DFT results

monoclinic SrMg₃Ga₂ in C2/m
functional: r²SCAN, for the best-conducting or the mean polarisation
remark: above a zero of ε1 at 1.26 eV that is too damped to count
lowest plasmon energy (best-conducting or mean polarization): 11.67 eV

trigonal SrZn₂N₂ in P-3m1
functional: DFT (r2SCAN)
calculated E_gap: 0.94 eV
measured: band gap = 1.6 eV (powder)

Tc2Al in I4/mmm
functional: DFT (r2SCAN)
enthalpy of formation: -0.46 eV/atom

hexagonal CuAs in P6₃/mmc
functional: phonons alone in r²SCAN, at 300 K
r2SCAN electron mean free path at 300 K: 5.2 nm